Relaxed structures from a DFT study of Au on B's site in BP (F-43m)

They can include metastable forms and reference structures, such as a clean host or a free molecule. Learned potentials proposed many of the starting structures, and made any amorphous part.

A periodic cell (AuB63P64), relaxed in r2SCAN with forces of up to 0.13 eV/Å left:
128
Lattice="-9.0723 0 9.0723 0 9.0723 9.0723 -9.0723 9.0723 0" pbc="T T T"
B -4.537 2.268 2.269
B -0.003 2.329 2.324
B -2.273 4.546 2.271
B -9.073 6.768 2.303
B -4.544 6.811 2.265
B -11.378 9.068 2.311
B -6.793 9.075 2.291
P -3.404 3.404 3.404
P -5.673 5.673 3.402
P -7.945 7.94 3.41
P -10.207 10.21 3.415
B -6.807 2.267 4.538
B -2.273 2.27 4.543
B -9.068 4.538 4.54
B -4.539 4.538 4.539
B 0 4.531 4.53
B -11.34 6.805 4.539
B -6.805 6.808 4.539
B -9.075 9.074 4.543
B -4.537 9.069 4.538
B -6.808 11.342 4.542
P -5.674 3.403 5.675
P -7.939 5.673 5.672
P -3.402 5.673 5.673
P -10.209 7.941 5.675
P -5.67 7.939 5.674
P -12.48 10.206 5.674
P -7.94 10.206 5.676
P -10.206 12.476 5.672
B -9.073 2.305 6.774
B -4.544 2.266 6.811
B -11.34 4.541 6.806
B -6.806 4.542 6.808
B -13.605 6.802 6.803
B -9.073 6.807 6.805
B -4.533 6.809 6.81
B -11.343 9.075 6.807
B -6.805 9.072 6.807
B -9.074 11.34 6.807
B -4.537 11.341 6.808
B -11.341 13.607 6.808
B -6.803 13.599 6.801
P -7.943 3.413 7.94
P -10.208 5.677 7.94
P -5.67 5.674 7.94
P -12.476 7.941 7.939
P -7.939 7.939 7.941
P -3.399 7.943 7.946
P -14.753 10.196 7.941
P -10.207 10.206 7.941
P -5.672 10.207 7.94
P -12.478 12.474 7.941
P -7.939 12.472 7.94
P -10.199 14.74 7.936
B -11.375 2.313 9.07
B -6.793 2.297 9.076
B -9.075 4.545 9.075
B -4.539 4.539 9.072
B -11.345 6.807 9.073
B -6.804 6.807 9.075
B -13.612 9.072 9.074
B -9.073 9.072 9.074
B -4.537 9.075 9.075
B -11.342 11.34 9.073
B -6.805 11.34 9.074
B -9.072 13.605 9.073
B -11.356 15.853 9.076
P -10.211 3.419 10.212
P -12.481 5.674 10.206
P -7.94 5.676 10.208
P -14.754 7.938 10.195
P -10.208 7.938 10.207
P -5.67 7.941 10.208
P -12.475 10.206 10.206
P -7.939 10.207 10.206
P -3.404 10.208 10.206
P -14.728 12.493 10.211
P -10.207 12.473 10.206
P -5.668 12.475 10.205
P -12.488 14.725 10.21
P -7.937 14.74 10.202
P -16.905 10.392 10.382
P -10.359 16.872 10.38
B -6.807 4.542 11.343
B -9.074 6.807 11.342
B -4.535 6.807 11.341
B -11.342 9.072 11.34
B -6.804 9.075 11.341
B -13.607 11.34 11.34
B -9.071 11.341 11.34
B -11.339 13.603 11.343
B -6.805 13.607 11.339
P -10.207 5.673 12.478
P -12.477 7.939 12.474
P -7.938 7.941 12.473
P -14.73 10.212 12.491
P -10.206 10.206 12.471
P -5.67 10.206 12.477
P -17.017 12.503 12.504
P -12.474 12.472 12.475
P -7.939 12.475 12.476
P -14.743 14.746 12.474
P -10.207 14.72 12.497
P -12.494 17.016 12.498
B -11.341 6.809 13.61
B -6.804 6.801 13.602
B -9.073 9.073 13.607
B -11.337 11.34 13.605
B -13.608 13.607 13.607
B -13.604 18.141 13.604
P -10.197 7.935 14.743
P -12.487 10.212 14.728
P -7.939 10.201 14.743
P -14.742 12.472 14.744
P -10.209 12.498 14.721
P -17.015 14.704 14.707
P -12.474 14.745 14.744
P -14.715 17.012 14.713
B -18.131 15.805 15.808
B -15.827 18.126 15.819
B -11.354 9.074 15.86
P -16.827 16.798 16.802
P -10.353 10.382 16.884
P -12.494 12.497 17.016
P -14.714 14.709 17.013
B -13.601 13.602 18.141
B -15.826 15.814 18.126
Au -18.082 18.102 18.105

A periodic cell (AuB63P64, charge +2), relaxed in r2SCAN with forces of up to 0.20 eV/Å left:
128
Lattice="-9.0723 0 9.0723 0 9.0723 9.0723 -9.0723 9.0723 0" pbc="T T T"
Au -0.017 0.015 0.022
B -2.299 2.299 0.007
B -4.537 4.538 0.013
B -6.776 6.777 0.011
B -2.306 0.005 2.303
B -4.537 2.269 2.267
B -0.007 2.299 2.297
B -6.801 4.535 2.268
B -2.268 4.536 2.267
B -9.062 6.763 2.304
B -4.532 6.801 2.267
B -6.766 9.063 2.301
P -3.4 3.401 3.399
P -5.669 5.67 3.401
P -7.94 7.94 3.414
P -10.203 10.201 3.413
B -4.54 0.013 4.538
B -6.801 2.27 4.531
B -2.268 2.269 4.536
B -9.057 4.535 4.537
B -4.535 4.535 4.534
B -0.014 4.538 4.537
B -11.341 6.806 4.54
B -6.802 6.801 4.537
B -9.071 9.071 4.541
B -4.536 9.057 4.535
B -6.806 11.34 4.54
P -5.67 3.402 5.669
P -7.937 5.673 5.673
P -3.402 5.671 5.668
P -10.206 7.939 5.674
P -5.673 7.937 5.671
P -12.471 10.206 5.672
P -7.938 10.205 5.675
P -10.206 12.472 5.673
B -6.774 0.012 6.773
B -9.06 2.303 6.765
B -4.532 2.27 6.8
B -11.341 4.542 6.804
B -6.802 4.537 6.801
B -2.27 4.535 6.8
B -13.604 6.806 6.805
B -9.072 6.806 6.803
B -4.538 6.802 6.801
B -0.012 6.778 6.776
B -11.338 9.073 6.803
B -6.805 9.071 6.804
B -2.303 9.065 6.765
B -9.073 11.338 6.803
B -4.542 11.341 6.804
B -6.806 13.605 6.805
P -7.94 3.416 7.94
P -10.206 5.676 7.936
P -5.674 5.673 7.936
P -12.468 7.939 7.937
P -7.939 7.939 7.938
P -3.416 7.94 7.938
P -14.725 10.204 7.94
P -10.206 10.206 7.939
P -5.676 10.207 7.936
P -12.47 12.472 7.937
P -7.939 12.469 7.937
P -10.205 14.729 7.94
B -6.764 2.304 9.06
B -9.072 4.544 9.07
B -4.538 4.535 9.057
B -11.339 6.805 9.071
B -6.805 6.806 9.071
B -2.308 6.762 9.061
B -13.598 9.072 9.071
B -9.072 9.072 9.071
B -4.543 9.072 9.069
B -11.339 11.339 9.07
B -6.805 11.339 9.071
B -9.072 13.6 9.071
P -10.201 3.414 10.2
P -12.47 5.672 10.205
P -7.938 5.676 10.205
P -14.726 7.941 10.203
P -10.205 7.939 10.205
P -5.675 7.94 10.205
P -12.467 10.207 10.206
P -7.939 10.206 10.205
P -3.416 10.202 10.201
P -14.715 12.502 10.217
P -10.206 12.469 10.205
P -5.674 12.472 10.205
P -12.505 14.712 10.216
P -7.941 14.729 10.203
P -16.819 10.385 10.376
P -10.394 16.811 10.389
B -6.806 4.542 11.339
B -9.072 6.805 11.338
B -4.542 6.805 11.339
B -11.339 9.07 11.338
B -6.805 9.073 11.338
B -13.602 11.339 11.339
B -9.071 11.339 11.338
B -11.34 13.601 11.339
P -10.206 5.672 12.47
P -12.472 7.936 12.471
P -7.938 7.939 12.468
P -14.715 10.217 12.501
P -10.207 10.207 12.467
P -5.673 10.207 12.47
P -17.003 12.5 12.499
P -12.476 12.475 12.474
P -7.938 12.473 12.469
P -14.743 14.743 12.474
P -10.218 14.713 12.503
P -12.504 17.003 12.502
B -11.34 6.801 13.604
B -6.806 6.806 13.604
B -9.073 9.073 13.597
B -11.34 11.34 13.6
B -13.61 13.608 13.609
P -10.204 7.942 14.726
P -12.503 10.218 14.714
P -7.941 10.204 14.725
P -14.745 12.474 14.742
P -10.219 12.502 14.714
P -17.001 14.719 14.719
P -12.475 14.744 14.742
P -14.719 17.002 14.719
P -10.379 10.384 16.82
P -16.839 16.845 16.838
P -12.501 12.5 17.001
P -14.719 14.719 17

A periodic cell (AuB63P64, charge -1, atomic moments summing to 0.6 μB), relaxed in r2SCAN with forces of up to 0.13 eV/Å left:
128
Lattice="-9.0723 0 9.0723 0 9.0723 9.0723 -9.0723 9.0723 0" pbc="T T T"
P -3.402 3.403 3.402
P -5.672 5.672 3.401
P -7.94 7.943 3.405
P -10.206 10.207 3.404
B -9.076 4.539 4.536
B -4.539 4.537 4.538
B -11.341 6.808 4.536
B -6.808 6.807 4.538
B -9.074 9.076 4.54
B -11.341 11.34 4.539
P -5.674 3.399 5.673
P -7.941 5.67 5.671
P -3.401 5.672 5.671
P -10.206 7.939 5.672
P -5.67 7.941 5.67
P -12.478 10.205 5.672
P -7.937 10.209 5.671
P -10.206 12.477 5.671
B -11.343 4.539 6.804
B -6.809 4.536 6.808
B -9.073 6.806 6.807
B -4.538 6.806 6.806
B -11.341 9.073 6.806
B -6.805 9.075 6.804
B -13.614 11.337 6.811
B -9.072 11.342 6.805
B -11.337 13.613 6.81
P -7.943 3.399 7.942
P -10.207 5.669 7.938
P -5.671 5.67 7.94
P -12.475 7.936 7.938
P -7.938 7.94 7.938
P -3.406 7.942 7.939
P -14.752 10.197 7.941
P -10.207 10.208 7.938
P -5.67 10.209 7.937
P -12.474 12.474 7.939
P -7.936 12.476 7.936
P -10.198 14.748 7.939
B -9.074 4.538 9.074
B -4.536 4.538 9.074
B -11.34 6.805 9.072
B -6.806 6.806 9.072
B -13.609 9.072 9.072
B -9.073 9.074 9.073
B -4.54 9.075 9.073
B -11.341 11.34 9.074
B -6.804 11.343 9.071
B -15.848 11.371 9.085
B -9.072 13.606 9.072
B -11.37 15.851 9.08
P -10.209 3.404 10.207
P -12.477 5.67 10.204
P -7.938 5.67 10.207
P -14.747 7.938 10.201
P -10.207 7.938 10.207
P -5.672 7.938 10.206
P -12.476 10.206 10.207
P -7.937 10.209 10.206
P -3.405 10.208 10.206
P -14.723 12.492 10.202
P -10.207 12.475 10.207
P -5.672 12.478 10.206
P -12.491 14.726 10.202
P -7.939 14.748 10.197
P -16.869 10.372 10.386
P -10.363 16.878 10.361
B -11.34 4.541 11.34
B -6.805 4.537 11.341
B -13.609 6.809 11.338
B -9.073 6.805 11.339
B -4.536 6.808 11.341
B -11.341 9.074 11.34
B -6.806 9.073 11.34
B -13.606 11.342 11.342
B -9.074 11.341 11.34
B -4.54 11.341 11.341
B -11.341 13.61 11.34
B -6.811 13.613 11.337
B -15.838 9.085 11.382
B -18.136 11.389 11.389
B -9.081 15.851 11.368
B -11.381 18.138 11.379
P -10.205 5.67 12.477
P -12.475 7.94 12.476
P -7.937 7.936 12.474
P -14.721 10.201 12.496
P -10.207 10.206 12.475
P -5.673 10.206 12.477
P -17.021 12.497 12.498
P -12.474 12.475 12.472
P -7.94 12.475 12.474
P -14.743 14.743 12.469
P -10.203 14.727 12.491
P -12.495 17.02 12.495
B -9.069 4.533 13.604
B -11.338 6.809 13.609
B -13.609 9.075 13.609
B -9.072 9.071 13.607
B -4.532 9.072 13.603
B -15.876 11.343 13.609
B -11.343 11.343 13.604
B -6.812 11.337 13.612
B -13.609 13.61 13.607
B -15.873 15.873 13.604
P -10.201 7.938 14.747
P -12.497 10.202 14.72
P -14.744 12.472 14.742
P -10.205 12.492 14.723
P -17.017 14.71 14.71
P -12.471 14.743 14.741
P -14.712 17.015 14.712
P -7.942 10.196 14.751
B -11.384 9.084 15.837
B -9.086 11.371 15.847
B -18.124 15.819 15.82
B -15.827 18.122 15.826
B -13.611 11.344 15.874
B -15.873 13.606 15.872
B -13.604 15.874 15.872
P -16.824 16.809 16.824
P -10.388 10.371 16.869
P -12.499 12.498 17.019
P -14.711 14.71 17.016
B -11.392 11.39 18.135
B -13.604 13.605 18.14
B -15.82 15.819 18.123
Au -18.101 18.134 18.102

A periodic cell (AuB63P64, charge +1, atomic moments summing to 0.6 μB), relaxed in r2SCAN:
128
Lattice="-9.0723 0 9.0723 0 9.0723 9.0723 -9.0723 9.0723 0" pbc="T T T"
B -9.064 6.777 2.293
P -3.401 3.4 3.397
P -5.67 5.669 3.399
P -7.935 7.941 3.411
P -10.199 10.204 3.405
B -4.536 0.008 4.533
B -2.266 2.267 4.531
B -9.065 4.537 4.532
B -4.535 4.535 4.533
B -11.341 6.808 4.538
B -6.803 6.801 4.536
B -9.071 9.071 4.538
B -4.536 9.065 4.533
B -6.804 11.34 4.539
P -5.671 3.4 5.668
P -7.938 5.669 5.668
P -3.402 5.67 5.668
P -10.203 7.939 5.674
P -5.672 7.938 5.667
P -12.473 10.209 5.667
P -7.938 10.205 5.672
P -10.205 12.475 5.667
B -2.321 9.069 6.748
B -6.763 0.004 6.759
B -4.536 2.268 6.801
B -11.34 4.542 6.804
B -6.804 4.535 6.801
B -2.267 4.536 6.801
B -13.601 6.807 6.802
B -9.07 6.802 6.802
B -4.542 6.801 6.799
B -11.34 9.075 6.8
B -6.806 9.068 6.802
B -9.073 11.339 6.8
B -4.544 11.34 6.801
B -6.805 13.604 6.802
P -7.939 3.406 7.936
P -10.203 5.672 7.937
P -5.672 5.67 7.936
P -12.466 7.939 7.938
P -7.941 7.938 7.938
P -3.417 7.94 7.931
P -14.736 10.203 7.94
P -10.206 10.206 7.936
P -5.677 10.204 7.935
P -12.473 12.474 7.935
P -7.94 12.47 7.936
P -10.203 14.737 7.936
Au -9.071 0.029 9.069
B -6.77 2.298 9.066
B -9.072 4.534 9.069
B -4.536 4.537 9.061
B -15.837 6.768 9.07
B -11.338 6.801 9.071
B -6.806 6.802 9.068
B -2.298 6.777 9.06
B -13.601 9.071 9.069
B -9.073 9.073 9.07
B -4.542 9.072 9.069
B -11.339 11.34 9.068
B -6.804 11.34 9.07
B -9.072 13.604 9.068
B -4.537 13.609 9.07
P -10.205 3.405 10.201
P -12.475 5.668 10.202
P -7.94 5.67 10.201
P -14.731 7.939 10.203
P -10.206 7.938 10.202
P -5.676 7.938 10.201
P -12.47 10.207 10.203
P -7.939 10.207 10.203
P -3.412 10.206 10.197
P -14.717 12.496 10.213
P -10.207 12.472 10.202
P -5.671 12.475 10.202
P -12.497 14.722 10.212
P -7.939 14.736 10.198
P -16.823 10.368 10.395
P -10.376 16.847 10.371
B -11.34 4.536 11.337
B -6.807 4.54 11.337
B -13.604 6.802 11.338
B -9.074 6.802 11.334
B -4.541 6.808 11.338
B -11.339 9.07 11.335
B -6.804 9.074 11.336
B -13.6 11.339 11.339
B -9.072 11.341 11.335
B -4.537 11.34 11.337
B -11.341 13.604 11.336
B -6.804 13.608 11.337
B -15.823 9.069 11.387
B -2.305 9.074 11.372
B -18.139 11.377 11.375
P -10.206 5.669 12.471
P -12.473 7.939 12.47
P -7.942 7.939 12.464
P -14.711 10.211 12.502
P -10.206 10.206 12.465
P -5.671 10.208 12.471
P -17.009 12.498 12.499
P -12.475 12.476 12.473
P -7.939 12.473 12.469
P -14.747 14.745 12.471
P -10.218 14.722 12.493
P -12.501 17.009 12.498
B -9.075 4.538 13.606
B -11.341 6.802 13.602
B -6.806 6.808 13.6
B -9.073 9.071 13.599
B -11.342 11.338 13.596
B -6.805 11.34 13.605
B -13.609 13.612 13.604
P -10.207 7.939 14.729
P -12.506 10.211 14.708
P -7.943 10.203 14.732
P -14.744 12.475 14.74
P -10.219 12.496 14.714
P -17.008 14.721 14.717
P -12.474 14.743 14.742
P -14.718 17.007 14.716
B -9.074 6.768 15.835
B -9.07 11.37 15.839
P -10.402 10.368 16.821
P -16.838 16.837 16.835
P -12.502 12.498 17.004
P -14.72 14.721 17.004
B -11.382 11.377 18.136

A periodic cell (AuB26P27, charge -1, net moment 1 μB), relaxed in HSE06:
54
Lattice="-6.8043 0 6.8043 0 6.8043 6.8043 -6.8043 6.8043 0" pbc="T T T"
B -6.805 4.517 2.304
B -9.088 6.802 2.303
B -4.525 6.807 2.302
B -6.807 9.091 2.303
P -3.404 3.402 3.4
P -5.673 5.671 3.409
P -7.94 7.938 3.409
B -9.075 4.535 4.542
B -4.537 9.073 4.542
B -4.536 4.536 4.553
B -6.806 6.805 4.551
B -9.077 9.073 4.553
P -5.682 3.398 5.668
P -7.943 5.669 5.671
P -3.394 5.68 5.669
P -10.218 7.929 5.669
P -5.669 7.94 5.671
P -7.931 10.212 5.668
B -6.808 4.537 6.813
B -9.078 6.803 6.813
B -4.534 6.806 6.813
B -11.34 9.08 6.815
B -6.805 9.072 6.813
B -9.077 11.333 6.815
P -7.941 3.394 7.931
P -10.222 5.67 7.931
P -5.671 5.672 7.937
P -7.941 7.937 7.937
P -3.39 7.938 7.931
P -10.208 10.206 7.928
P -5.672 10.215 7.931
P -12.382 8.046 8.103
P -8.036 12.366 8.105
B -9.072 4.541 9.074
B -6.806 6.805 9.079
B -9.073 9.071 9.079
B -4.541 9.067 9.074
B -11.343 11.342 9.079
P -7.938 5.672 10.21
P -10.214 7.924 10.199
P -5.674 7.937 10.211
P -12.491 10.201 10.199
P -7.926 10.211 10.199
P -10.203 12.489 10.199
B -9.109 6.827 11.306
B -6.825 9.112 11.306
B -13.591 11.301 11.306
B -11.307 13.586 11.306
P -8.125 8.137 12.301
P -12.291 12.277 12.302
P -10.208 10.207 12.486
Au -6.807 6.803 13.496
B -9.101 9.105 13.597
B -11.315 11.309 13.597

A periodic cell (AuB26P27, charge -2), relaxed in HSE06:
54
Lattice="-6.8043 0 6.8043 0 6.8043 6.8043 -6.8043 6.8043 0" pbc="T T T"
P -3.394 3.396 3.389
P -5.666 5.667 3.382
P -7.927 7.929 3.382
B -9.065 4.529 4.536
B -4.53 4.535 4.536
B -6.796 6.798 4.535
B -9.062 9.061 4.536
P -5.664 3.389 5.66
P -7.932 5.663 5.662
P -3.381 5.666 5.66
P -10.212 7.93 5.66
P -5.66 7.933 5.662
P -7.929 10.207 5.66
B -6.794 4.53 6.804
B -9.068 6.8 6.803
B -4.524 6.796 6.804
B -11.305 9.1 6.825
B -6.798 9.066 6.804
B -9.092 11.3 6.824
P -7.925 3.383 7.925
P -10.215 5.669 7.925
P -5.66 5.663 7.933
P -7.933 7.933 7.933
P -3.377 7.927 7.925
P -10.198 10.2 7.901
P -5.667 10.213 7.925
P -12.342 8.067 8.077
P -8.056 12.333 8.078
B -9.058 4.537 9.064
B -11.313 6.814 9.097
B -6.796 6.798 9.075
B -13.586 9.089 9.096
B -9.067 9.068 9.074
B -4.534 9.059 9.064
B -11.329 11.333 9.074
B -6.811 11.311 9.096
B -9.084 13.586 9.098
P -7.928 5.666 10.212
P -10.2 7.911 10.196
P -5.664 7.93 10.212
P -12.486 10.2 10.196
P -7.911 10.2 10.196
P -10.197 12.489 10.197
B -9.094 6.831 11.31
B -11.331 9.067 11.34
B -6.824 9.1 11.314
B -13.573 11.3 11.314
B -11.303 13.569 11.31
P -8.093 8.105 12.315
P -12.303 12.295 12.315
P -10.198 10.2 12.48
Au -6.796 6.797 13.539
B -9.086 9.092 13.587
B -11.31 11.309 13.587

A periodic cell (AuB26P27, charge +1, net moment 1 μB), relaxed in HSE06 with forces of up to 0.14 eV/Å left:
54
Lattice="-6.8043 0 6.8043 0 6.8043 6.8043 -6.8043 6.8043 0" pbc="T T T"
B -2.322 2.328 0.024
B -4.486 4.485 0.022
B -2.275 0.02 2.284
B -4.543 2.265 2.294
B -0.018 2.283 2.285
B -6.79 4.526 2.287
B -2.265 4.547 2.293
B -4.531 6.792 2.284
P -3.403 3.406 3.412
P -5.676 5.678 3.416
P -7.937 7.939 3.416
B -6.82 2.317 4.512
B -9.072 4.542 4.546
B -11.306 6.802 4.518
B -2.306 6.817 4.516
B -4.54 9.074 4.546
B -6.795 11.3 4.513
B -4.538 4.541 4.55
B -6.806 6.809 4.551
B -9.074 9.075 4.551
P -5.688 3.418 5.67
P -7.941 5.676 5.674
P -3.412 5.689 5.672
P -10.2 7.927 5.675
P -5.671 7.941 5.674
P -7.923 10.198 5.673
B -4.544 2.269 6.776
B -6.811 4.547 6.819
B -2.263 4.542 6.776
B -9.069 6.804 6.819
B -4.54 6.813 6.819
B -6.802 9.067 6.819
P -7.947 3.418 7.94
P -10.2 5.669 7.938
P -5.676 5.68 7.943
P -7.935 7.936 7.942
P -3.411 7.949 7.94
P -5.667 10.197 7.939
P -10.208 10.211 7.956
P -12.37 8.055 8.097
P -8.042 12.36 8.1
B -4.543 4.544 9.076
B -6.806 6.808 9.088
B -9.068 9.072 9.075
P -7.93 5.683 10.222
P -10.214 7.946 10.202
P -5.684 7.936 10.223
P -12.475 10.199 10.198
P -7.94 10.22 10.199
P -10.201 12.474 10.201
P -8.17 8.189 12.335
P -12.252 12.239 12.337
P -10.207 10.21 12.482
Au -6.811 6.811 13.447

A periodic cell (AuB26P27, net moment 2 μB), relaxed in HSE06 with forces of up to 0.10 eV/Å left:
54
Lattice="-6.8043 0 6.8043 0 6.8043 6.8043 -6.8043 6.8043 0" pbc="T T T"
B -2.317 2.321 0.021
B -4.487 4.486 0.021
B -2.278 0.007 2.283
B -4.543 2.26 2.29
B -0.005 2.284 2.284
B -6.798 4.523 2.283
B -2.26 4.546 2.29
B -4.525 6.799 2.283
P -3.402 3.403 3.406
P -5.674 5.675 3.399
P -7.933 7.936 3.398
B -6.823 2.309 4.524
B -9.069 4.54 4.544
B -4.539 4.541 4.543
B -11.304 6.788 4.523
B -6.804 6.805 4.543
B -2.303 6.822 4.523
B -9.068 9.069 4.543
B -4.539 9.071 4.544
B -6.785 11.301 4.523
P -5.679 3.413 5.668
P -7.937 5.674 5.67
P -3.407 5.68 5.669
P -10.2 7.931 5.669
P -5.671 7.937 5.67
P -7.928 10.198 5.668
B -4.515 2.294 6.793
B -6.805 4.545 6.816
B -2.287 4.513 6.793
B -9.068 6.804 6.816
B -4.54 6.807 6.816
B -6.802 9.066 6.816
P -7.94 3.412 7.939
P -10.201 5.668 7.939
P -5.672 5.675 7.945
P -7.936 7.936 7.944
P -3.407 7.942 7.939
P -10.206 10.208 7.929
P -5.667 10.199 7.939
P -12.353 8.069 8.072
P -8.058 12.346 8.071
B -6.804 6.805 9.091
B -9.072 9.074 9.077
B -11.34 11.342 9.078
P -7.928 5.678 10.228
P -10.214 7.934 10.198
P -5.679 7.933 10.228
P -12.479 10.198 10.197
P -7.932 10.217 10.197
P -10.198 12.481 10.199
P -8.16 8.173 12.337
P -12.251 12.242 12.337
P -10.206 10.207 12.477
Au -6.803 6.806 13.451

A periodic cell (AuB26P27), relaxed in HSE06 with forces of up to 0.11 eV/Å left:
54
Lattice="-6.8043 0 6.8043 0 6.8043 6.8043 -6.8043 6.8043 0" pbc="T T T"
B -4.534 2.266 2.273
B -6.789 4.519 2.31
B -2.269 4.541 2.273
B -9.077 6.815 2.304
B -4.53 6.796 2.305
B -6.819 9.092 2.309
P -3.401 3.403 3.407
P -5.668 5.669 3.431
P -7.94 7.942 3.43
B -9.072 4.537 4.544
B -4.535 9.074 4.544
B -4.528 4.533 4.563
B -6.804 6.805 4.561
B -9.079 9.078 4.563
P -5.688 3.4 5.668
P -7.942 5.67 5.677
P -3.392 5.689 5.671
P -10.215 7.922 5.671
P -5.665 7.941 5.677
P -7.92 10.21 5.668
B -4.563 2.248 6.793
B -9.101 2.306 6.795
B -6.807 4.537 6.815
B -2.239 4.559 6.793
B -9.077 6.802 6.816
B -4.53 6.809 6.816
B -6.8 9.073 6.815
P -7.942 3.4 7.933
P -10.219 5.668 7.931
P -5.669 5.674 7.935
P -7.938 7.937 7.935
P -3.388 7.943 7.931
P -5.665 10.211 7.933
P -10.206 10.208 7.95
P -12.403 8.031 8.135
P -8.009 12.384 8.135
B -4.54 4.542 9.075
B -6.804 6.805 9.075
B -9.068 9.069 9.076
P -7.936 5.673 10.203
P -10.211 7.934 10.2
P -5.671 7.938 10.203
P -12.48 10.202 10.199
P -7.931 10.213 10.199
P -10.2 12.481 10.2
B -9.109 6.819 11.296
B -6.816 9.117 11.293
B -13.596 11.298 11.293
B -11.302 13.596 11.296
P -8.13 8.151 12.295
P -12.281 12.264 12.295
P -10.206 10.207 12.487
Au -6.804 6.805 13.477
B -11.31 11.305 13.599

A periodic cell (AuB26P27, charge +2, net moment 2 μB), relaxed in HSE06 with forces of up to 0.19 eV/Å left:
54
Lattice="-6.8043 0 6.8043 0 6.8043 6.8043 -6.8043 6.8043 0" pbc="T T T"
B -2.293 0.028 2.295
B -4.532 2.27 2.266
B -0.024 2.296 2.296
B -6.779 4.507 2.296
B -2.27 4.533 2.266
B -4.51 6.775 2.295
P -3.401 3.402 3.395
P -5.673 5.672 3.417
P -7.934 7.936 3.417
B -4.512 0.022 4.502
B -6.785 2.294 4.501
B -2.271 2.271 4.537
B -9.071 4.536 4.544
B -4.532 4.532 4.538
B -0.018 4.509 4.501
B -6.803 6.804 4.544
B -2.291 6.781 4.502
B -4.536 9.072 4.544
P -5.681 3.416 5.663
P -7.937 5.672 5.667
P -3.415 5.679 5.664
P -10.192 7.928 5.664
P -5.67 7.935 5.667
P -7.926 10.192 5.663
B -9.098 2.297 6.803
B -4.532 2.274 6.764
B -6.807 4.541 6.805
B -2.271 4.529 6.764
B -9.069 6.8 6.805
B -4.538 6.807 6.805
B -6.8 9.067 6.805
B -4.509 11.31 6.803
P -7.939 3.41 7.923
P -10.199 5.667 7.921
P -5.674 5.675 7.924
P -7.933 7.932 7.925
P -3.408 7.941 7.921
P -5.668 10.197 7.923
P -10.206 10.206 7.964
P -12.316 8.102 8.143
P -8.096 12.31 8.143
B -4.547 4.547 9.069
B -6.803 6.804 9.063
B -9.06 9.061 9.069
P -7.934 5.672 10.183
P -10.202 7.949 10.205
P -5.674 7.936 10.183
P -12.465 10.208 10.204
P -7.946 10.204 10.204
P -10.21 12.463 10.205
P -8.132 8.14 12.281
P -12.279 12.272 12.281
P -10.206 10.206 12.474
Au -6.804 6.804 13.576

A periodic cell (AuB26P27, charge +2), relaxed in HSE06 with forces of up to 0.17 eV/Å left:
54
Lattice="-6.8043 0 6.8043 0 6.8043 6.8043 -6.8043 6.8043 0" pbc="T T T"
B -2.339 2.34 0.045
B -4.464 4.463 0.045
B -2.269 0.024 2.254
B -4.544 2.259 2.304
B -0.018 2.274 2.256
B -6.785 4.529 2.257
B -2.259 4.544 2.304
B -4.534 6.779 2.254
P -3.401 3.401 3.411
P -5.678 5.677 3.398
P -7.929 7.93 3.398
B -6.819 2.311 4.525
B -9.066 4.541 4.537
B -4.542 4.542 4.532
B -11.309 6.8 4.532
B -6.804 6.804 4.534
B -2.298 6.808 4.532
B -9.066 9.066 4.532
B -4.541 9.066 4.537
B -6.788 11.296 4.525
P -5.686 3.428 5.662
P -7.935 5.675 5.663
P -3.424 5.685 5.664
P -10.184 7.923 5.664
P -5.673 7.932 5.663
P -7.921 10.18 5.662
B -4.523 2.283 6.747
B -2.28 4.52 6.747
B -6.808 4.551 6.811
B -9.06 6.8 6.812
B -4.547 6.807 6.812
B -6.799 9.056 6.811
P -7.944 3.432 7.937
P -10.178 5.662 7.937
P -5.677 5.679 7.94
P -7.93 7.928 7.94
P -3.429 7.945 7.938
P -5.664 10.176 7.937
P -10.206 10.206 7.951
P -12.338 8.079 8.062
P -8.073 12.332 8.062
B -4.541 4.539 9.065
B -6.804 6.804 9.092
B -9.066 9.069 9.065
P -7.92 5.68 10.228
P -5.687 7.927 10.228
P -10.212 7.953 10.194
P -12.464 10.191 10.187
P -7.948 10.221 10.187
P -10.199 12.459 10.194
P -8.192 8.21 12.371
P -12.219 12.202 12.371
P -10.206 10.206 12.464
Au -6.804 6.804 13.394

A periodic cell (AuB26P27, charge -1, net moment 1 μB), relaxed in DD-RSH-CAM:
54
Lattice="-6.8043 0 6.8043 0 6.8043 6.8043 -6.8043 6.8043 0" pbc="T T T"
B -6.805 4.517 2.303
B -9.087 6.803 2.303
B -4.526 6.806 2.302
B -6.808 9.091 2.303
P -3.404 3.402 3.4
P -5.673 5.671 3.408
P -7.939 7.938 3.408
B -9.075 4.535 4.543
B -4.537 9.074 4.543
B -4.535 4.536 4.552
B -6.806 6.805 4.552
B -9.077 9.073 4.552
P -5.681 3.398 5.667
P -7.943 5.669 5.671
P -3.394 5.68 5.668
P -10.218 7.929 5.668
P -5.669 7.94 5.671
P -7.931 10.211 5.667
B -4.536 2.276 6.813
B -6.807 4.537 6.814
B -9.078 6.803 6.814
B -4.534 6.806 6.814
B -6.805 9.072 6.813
B -9.077 11.332 6.814
P -7.94 3.394 7.931
P -10.222 5.67 7.931
P -5.671 5.671 7.938
P -7.941 7.937 7.938
P -3.389 7.938 7.931
P -10.208 10.206 7.928
P -5.672 10.215 7.931
P -12.379 8.049 8.105
P -8.039 12.363 8.107
B -9.071 4.542 9.074
B -6.806 6.804 9.08
B -9.073 9.071 9.08
B -4.541 9.067 9.074
B -11.343 11.342 9.08
P -7.939 5.672 10.21
P -10.213 7.922 10.2
P -5.674 7.937 10.211
P -12.492 10.202 10.2
P -7.924 10.211 10.2
P -10.203 12.491 10.2
B -9.109 6.826 11.307
B -6.825 9.112 11.307
B -13.591 11.302 11.307
B -11.307 13.587 11.307
P -8.131 8.142 12.297
P -12.286 12.272 12.297
P -10.208 10.207 12.487
Au -6.807 6.803 13.491
B -9.101 9.104 13.598
B -11.315 11.309 13.598
